DFT results

PET-OMAD-S (machine-learned potential) gives ScHfBi [P4/nmm] a lowest zone-centre optic mode frequency (negative when imaginary) of 66.58 1/cm.

r2SCAN+rVV10 predicts that V2TeSe6 [C2/m] has a magnetization M of 0.3 Bohr magnetons per atom.

RPA@r2SCAN gives TiMnIrSn [F-43m] a formation energy per atom of -0.5 eV atom⁻¹.

MACE-MPA-0+D3(BJ) (machine-learned potential) predicts that SnIBr2 [C2/m] (-2% biaxial strain in the (001) plane) has an atomic volume of 41 Å^3/atom.

DFT-r2SCAN predicts that BaCdPt [P4/nmm] has a bulk modulus B_0 of 47 GPa.

DFT-PBEsol predicts that Ru2CoSn [F-43m] has an atomic volume of 14 Å^3/atom.

GFN1-xTB (tight binding) gives In4NP2As [Pm] (under biaxial strain of -3% in the (100) plane) a ΔE vs. the undeformed cell of 16.11 meV atom⁻¹ and a direction-averaged in-plane stress σ_ip (positive for tension) of -3.563 GPa.

DFT-PBEsol gives AuAg2Te2 [C2/m] ((010) biaxial strain, ε_∥ = +2.4%, ε_⊥ = 0) a calculated band-gap energy of 0.0 eV.

DFT-r2SCAN gives VCoFe6Pt2Ni6 [Cm] (remark: doubtful) a magnetization M of 1.3 Bohr magnetons per atom.

DFT-PBEsol predicts that Ba3SrNb2O9 [P-3m1] (+1.2% uniaxial strain along [11-20]) has a ΔE vs. the undeformed cell of 0.956 meV atom⁻¹ and a uniaxial stress σ (positive in tension) of 1.767 GPa.

MACE-MPA-0 (machine-learned potential) predicts that Ti4Ir2Si3Ge [Amm2] has a G_H of 94.78 GPa, a Hill-averaged Young's modulus of 240.7 GPa, a ν (Hill average) of 0.270, an aggregate compressional wave velocity V_P of 6.031 km/s, a polycrystalline transverse sound velocity of 3.388 km/s and a θ_D^el of 457.8 K.

r2SCAN+D3(BJ) predicts that Kr [Fm-3m] (at 4.5 GPa) (remark: doubtful) has a direction-averaged hole mass m_h (harmonic mean) of 1.111 m₀.

PET-OMat-S (machine-learned potential) gives MgCu2SiS4 [I-42m] an atomic volume of 19 Å^3/atom. Experimentally, MgCu2SiS4 (Pmn21) has a volume of 18.83 Å³/atom (293 K, diffraction).

MACE-MPA-0 (machine-learned potential) predicts that PbGe14Si [P3m1] (at 1 GPa) has an atomic volume of 24 Å^3/atom.

DFT-PBEsol gives ScZrCoSi2 [C2/m] an atomic volume of 16 Å^3/atom.

HSE06+D3 predicts that C4H8N2O2Se [P-1] has an atomic volume of 10 Å^3/atom.

MGGAC predicts that CsAuHgSe2 [Cmme] (remark: doubtful) has an electron band mass of 0.39 m₀.

r2SCAN+D3(BJ)-ATM predicts that NaLi2AgI4 [Ama2] has an electron band mass of 0.31 m₀.

DFT-r2SCAN predicts that SrCu6F8 [R-3] ((0001) biaxial strain, ε_∥ = +2.25%, ε_⊥ = 0) has a ΔE vs. the undeformed cell of 5.046 meV atom⁻¹ and a direction-averaged in-plane stress σ_ip (positive for tension) of 3.302 GPa.

HSE06+D3(BJ) gives C7H13ClN2O5 [P21/c] (shear strain of +2.4% between the [001] and [010] directions) a calculated band-gap energy of 6.4 eV.

WC gives Ni3Te4 [R-3m] (at 5 GPa) a DOS within ~0.2 eV of E_F of 0.708 states/eV per atom.

SevenNet-0 (machine-learned potential) gives Mo4AuGeC2 [P-6m2] (remark: without LO-TO splitting) a top zone-centre optical mode of 546 1/cm.

LDA (VWN) gives HfZrIr2Co2In2 [P-4m2] a DOS within ~0.2 eV of E_F of 0.615 states/eV per atom, a spin polarization near E_F of 5.96 % and a highest spin magnetic moment among all atomic sites of 0.774 μB.

DFT-r2SCAN gives Lu3InO6 [R-3] a mass density of 8.812 g/cc, a mean nearest-neighbor separation of 2.169 Å, a unit-cell parameter a of 9.369 Å, a c of 10.94 Å and a mean In-site bond distance (CN = 6) of 2.174 Å.